DFT results

GGA-PBE predicts that NiAg3 (#58) (lattice fixed to that of PdAg3) (remark: doubtful) has a DOS near EF (about ±0.2 eV) of 0.654 states/eV per atom.

GW (G0W0@PBE) gives TiGeC2 (P3m1) a calculated min. direct gap of 1.974 eV.

PBE+D3(BJ) gives Ga2STe2 (R3m) a calculated E_gap of 0.00 eV.

In experiments on LiCrS2 (P-3m1), the ordered moment is 2.26 μB (powder, for Cr, neutron diffraction). HSE06 hybrid DFT predicts that LiCrS2 (C2/m) has a largest local magnetic moment (spin contribution) of 2.974 Bohr magnetons.

PET-OMAD-S (machine-learned potential) gives AlSn (#187) (-3% uniaxial strain parallel to [0001]) a strain energy per atom of 7.267 meV atom⁻¹ and a longitudinal stress in uniaxial tension (+) or compression (−) of -3.357 GPa.

PBE+D3(BJ) gives WMoS2Se2 (#187) (under biaxial strain of +3.6% in the (0001) plane, other dimensions fixed) a lowest ω_opt(Γ) (< 0 if imaginary) of 26.86 1/cm.

Experiment gives PdO (P42/mmc) a highest zone-centre phonon of 651 cm⁻¹ (single crystal, polarized Raman scattering). r2SCAN meta-GGA predicts that tetragonal PdO (#131) (remark: without LO-TO splitting) has a highest-frequency Γ mode without LO–TO splitting of 605 1/cm.

When KCl (Fm-3m) is measured, the bulk modulus is 19.7 GPa (4.2 K). GGA-PBEsol gives KCl a bulk modulus B of 19 GPa.

GGA-PBE predicts that Hf2CN (Pmmn) (-2.4% biaxial strain in the (100) plane) has a calculated E_gap of 0.00 eV.

GGA-PBEsol predicts that ordered Hf0.25Zr0.75O2 (#115) ((001) in-plane biaxial strain of +1.5%) has a length of lattice vector a of 3.632 Å, a unit-cell edge length c of 10.27 Å, a D_calc of 7.112 g/cm^3, a mean NN distance of 2.086 Å, a shortest O nearest-neighbour distance of 2.078 Å and a longest O bond length in the first coordination shell of 2.089 Å.

In the lab, HfO2 (P21/c) shows a bulk modulus of 195 GPa (X-ray diffraction under pressure). SevenNet-0 (machine-learned potential) predicts that monoclinic HfO2 (P21/c) has a bulk modulus B of 168 GPa.

r2SCAN+D3(BJ)-ATM gives NaLiI6O16 (#81) ((100) in-plane biaxial strain of +1.6%) (remark: doubtful: the cells may differ in a second way, such as a distortion that only some of them made, so their differences needn't come from the stated change) a calculated E_gap of 3.47 eV.

GGA-PBE gives YInN2 (#129) ((001) in-plane biaxial strain of -0.75%) a (001) out-of-plane strain of 0.600 %.

MACE-MPA-0 (machine-learned potential) predicts that Sr3GaNbO7 (#107) ((001) in-plane biaxial strain of -2%) has a strain energy per atom of 6.875 meV atom⁻¹ and a ⟨σ∥⟩ (tension positive) of -3.924 GPa.

DFT-LDA predicts that a 2D slab of GeTiO3 has a harmonic mean of the directional hole effective masses of 1.117 m_0.

In the lab, Al (Fm-3m) shows a volume of 16.60 Å³/atom (diffraction). DFT-LDA predicts that dhcp Al has an average volume per atom of 15.9 Å³/atom.

r2SCAN meta-GGA predicts that Be3CdS2Te2 (#160) has an electron effective mass of 0.30 m_0.

HSE06@PBE predicts that Ca2F3Cl (R3m) (at 6 GPa) has a calculated E_gap of 7.83 eV.

r2SCAN meta-GGA gives rock-salt NaH a calculated E_gap of 4.40 eV.

r2SCAN meta-GGA gives PbMgSeTe (#160) an average volume per atom of 27.7 Å³/atom.

r2SCAN meta-GGA predicts that a 2D slab of W3MoS7Te (both in-plane lattice constants changed by +2.4%) (remark: doubtful) has a valence band maximum below the vacuum level of 5.28 eV.

HSE06 hybrid DFT predicts that Al2NP (#156) has a calculated min. direct gap of 0.529 eV.

In the lab, unstrained Pd (Fm-3m) shows a volume of 14.75 Å³/atom (diffraction). GGA-PBEsol gives Pd (Fm-3m) (-3% biaxial strain in the (110) plane) an average volume per atom of 14.2 Å³/atom.

GGA-PBE predicts that In3AlP3Sb (#38) has a D_calc of 4.468 g/cm^3, a mean NN distance of 2.518 Å, a length of lattice vector a of 4.266 Å, a lattice constant b of 8.477 Å, a unit-cell edge length c of 12.05 Å and an average distance from the In site to its 4 nearest neighbors of 2.635 Å.